Simulation summary

## ε-In2S3
rSCAN results
electron band mass: 0.11 m0

## YGaN2 (space group P-4m2)
DFT-PBEsol results
electron band mass: 0.22 m0

## defect chalcopyrite HgGa2S4 (space group I-4)
DFT-r2SCAN results
electron band mass: 0.21 m0

## Lu (space group P63/mmc), +2% biaxial strain in the (0001) plane
DFT-r2SCAN results
volume: 29.9 Å³/atom
measured: unstrained Lu (P63/mmc): volume = 29.69 Å³/atom (diffraction)

## rock salt HfC, biaxially strained by +1% in the (001) plane
DFT-r2SCAN results
density of states within about 0.2 eV of the Fermi energy: 0.122 states/eV per atom
elastic strain energy: 4.354 meV/atom
⟨σ∥⟩ (tension positive): 5.470 GPa

## AlSb (space group F-43m), +3% uniaxial strain along [001], other dimensions held
DFT-HSE06 results
calculated E_gap: 1.74 eV
measured: unstrained AlSb (F-43m): band gap = 1.6 eV (300 K)

## AlCuNi (space group P3m1)
DFT (LDA) results
density of states within about 0.2 eV of the Fermi energy: 0.511 states/eV per atom
average vF: 5.073 10⁵ m/s
Hill shear modulus: 63.32 GPa
Young's modulus (Voigt–Reuss–Hill average): 168.7 GPa
elastic stiffness c11: 253.6 GPa
elastic stiffness c12: 120.7 GPa

## NaTiSe2 (space group R-3m)
DFT-PBEsol results
volume: 20.3 Å³/atom

## Mg2CaSb2 (space group P-3m1), biaxially strained by -1% in the (0001) plane
DFT-PBEsol results
length of lattice vector a: 4.596 Å
lattice parameter c: 7.513 Å
mass density: 4.013 g/cm3
mean nearest-neighbor separation: 2.902 Å
minimum distance from Sb to its nearest neighbors: 2.824 Å
largest Sb–ligand distance in the first coordination shell: 3.216 Å
measured: unstrained Mg2CaSb2 (Al2CaSi2 type, P-3m1): a = 4.66, c = 7.58 Å (X-ray diffraction), density = 3.95 g/cm³ (direct density measurement)

## CdGeN2 (space group R3m)
PET-OMAD-S (machine-learned potential) results
volume: 13.4 Å³/atom

## wurtzite BP, +2% [0001] uniaxial strain
GFN1-xTB (tight binding) results
elastic strain energy: 5.878 meV/atom
uniaxial stress (tension positive): 7.712 GPa

## tetragonal TiPbO3, (001) biaxial strain, ε∥ = -2.4%, ε⊥ = 0
DFT (LDA) results
calculated smallest valence-to-conduction band gap at the same k-point: 1.945 eV

## CuCo2Nb (space group P4/mmm)
MACE-MPA-0 (machine-learned potential) results
volume: 13.0 Å³/atom

## Be2CaP2 (space group P-3m1)
DFT-PBE results
remark: doubtful
electron band mass: 0.43 m0

## Al2PN (space group P-4m2)
DFT-PBEsol results
formation enthalpy: -0.75 eV per atom

## wurtzite CdS (space group P63mc)
r²SCAN+D4 results
volume: 25.2 Å³/atom
measured: volume = 25.12 Å³/atom (diffraction)

## ScAlN2 (space group P-4m2)
r²SCAN+rVV10 results
calculated E_gap: 2.46 eV

## ZnTe, biaxially strained by +1% in the (111) plane
CHGNet 0.3.0 (machine-learned potential) results
elastic strain energy: 0.913 meV/atom
⟨σ∥⟩ (tension positive): 0.486 GPa

## AlN, biaxially strained by -0.75% in the (0001) plane
PET-MAD-S 1.6+D3(BJ) (machine-learned potential) results
mean κ_lat (T = 300 K): 299.9 W/(m K)
in-plane (⊥ c) lattice thermal conductivity at 300 K: 304.5 W/(m K)
lattice thermal conductivity parallel to c (300 K): 290.6 W/(m K)
mean κ_lat of the monoisotopic crystal at T = 300 K: 300.3 W/(m K)
measured: unstrained AlN (P63mc): thermal conductivity = 250 W/(m K) (ceramic), thermal conductivity = 180 W/(m K) (substrate ceramic), thermal conductivity = 180 W/(m K) (ceramic, sintered)

## CsCl-type RuZr, P = 8 GPa
DFT-r2SCAN results
calculated E_gap: 0.00 eV

## Pt2Si (space group I4/mmm), biaxially strained by +3% in the (001) plane
DFT-PBEsol results
resistivity–mean free path product in the basal plane: 8.117 10⁻¹⁶ Ω m²
c-axis resistivity–mean free path product: 16.16 10⁻¹⁶ Ω m²
elastic strain energy: 12.22 meV/atom
⟨σ∥⟩ (tension positive): -0.359 GPa

## Mo2TaTi (space group Fm-3m)
DFT-PBE results
density of states within about 0.2 eV of the Fermi energy: 1.204 states/eV per atom
average vF: 4.868 10⁵ m/s

## B2 AlCo (space group Pm-3m)
DFT-r2SCAN results
density of states within about 0.4 eV of the Fermi energy: 0.361 states/eV per atom
Drude ħω_p (rms average over x, y and z): 3.811 eV
ρ0λ averaged over transport directions: 19.60 10⁻¹⁶ Ω m²

## cubic Sr2Si (space group Fm-3m)
DFT-PBE results
volume: 37.2 Å³/atom
measured: Sr2Si (Pnma): volume = 33.35 Å³/atom (diffraction)